DFT results

Mo3WS8 (space group P-6m2) by GFN1-xTB (tight binding) (remark: doubtful: it relaxed to a cell whose proportions differ from the given one's by over 8%) => bulk modulus K 56 GPa
Ga3N2P (space group P3m1), (0001) in-plane biaxial strain of +2.4% by DFT-r2SCAN => lattice parameter along the a axis 3.481 Å, lattice parameter c 16.70 Å, density ρ 5.080 g/cm^3, average nearest-neighbor distance ⟨dNN⟩ 2.033 Å, min. N–1NN distance 1.944 Å, first-shell N bond distance (max.) 2.089 Å
LaLu3S4 (space group Pm-3m) by SevenNet-0 (machine-learned potential) => GH 29.19 GPa, Young's modulus (Voigt–Reuss–Hill average) 79.74 GPa, stiffness matrix element C11 203.9 GPa, stiffness matrix element C12 46.46 GPa, stiffness matrix element C44 12.78 GPa, VRH Poisson's ratio 0.366
MnPtSb (space group F-43m) by DFT-PBEsol => cell volume per atom 19.3 A^3/atom [experimental value: volume = 19.81 Å³/atom (diffraction)]
CrPb2O5 (space group C2/m), -0.8% uniaxial strain along [100] by DFT (LDA) => energy relative to the unstrained structure 0.221 meV per atom, applied uniaxial stress (σ > 0 for tension) -0.585 GPa
AlAs5GaIn3 (space group R3m) by DFT-r2SCAN => formation enthalpy -0.43 eV atom⁻¹
CdPbSi2O7 (space group C2) by MACE-MPA-0 (machine-learned potential) => cell volume per atom 13.1 A^3/atom
Y2TaNbO8 (space group C2) by RPBE (remark: doubtful: it includes the strain energy of another functional's geometry) => formation enthalpy -3.05 eV atom⁻¹